Simulation summary

monoclinic MoTa$_{3}$O$_{8}$ (space group No. 8) was studied in r2SCAN, where its net magnetization equals 0.2 μB/atom.
Within PBEsol, the (0001) surface plane of hexagonal Co$_{3}$Ru (space group No. 194) (4.0 Å slab) is found to have a net magnetization of 1.4 μB/atom.
A sheet of monoclinic CdNiCl$_{4}$ (space group No. 12) (2L) was studied in r2SCAN+rVV10, where its net magnetization equals 0.3 μB/atom.
Measurements on Fe3Sn (P63/mmc) find a saturation moment per atom of 1.7 μB (single crystal, 2 K, SQUID magnetometry). Within PBEsol, hexagonal Fe$_{3}$Sn (space group No. 194) is found to have a net magnetization of 1.6 μB/atom.
In experiments on MnAu2Al (Fm-3m), the saturation moment per atom is 1.05 μB (L2_1). Within PBE, L21 MnAu$_{2}$Al is found to have a net magnetization of 1.0 μB/atom.
In experiments on LaMnSi (P4/nmm), the saturation moment per atom is 0.08 μB (PbFCl type). Within rVV10, tetragonal LaMnSi (space group No. 129) is found to have a net magnetization of 0.6 μB/atom.
Within PBEsol, a (10-10) film of CrFe$_{2}$ (approx. thickness: 10 Å, orientation: {211} (parent cubic basis), substitution: Ru for outermost Fe) (remark: doubtful) is found to have a net magnetization of 0.6 μB/atom.
Within PBE, rhombohedral LiCo$_{3}$Fe$_{3}$SiGe$_{3}$ (space group No. 160) is found to have a net magnetization of 0.5 μB/atom.
Within PBE, tetragonal GdErV$_{2}$O$_{8}$ (space group No. 119) is found to have a net magnetization of 0.8 μB/atom.
monoclinic Fe$_{3}$Co$_{3}$PdPt$_{2}$Ni$_{3}$ (space group No. 6) was studied in PBEsol, where its net magnetization equals 1.3 μB/atom.
The (101) surface plane of L10 CoPt (13.1 Å slab) was studied in PBE, where its net magnetization equals 1.1 μB/atom.
The (111) surface plane of L12 PdNi$_{3}$ (8.4 Å slab) was studied in AM05, where its net magnetization equals 0.6 μB/atom.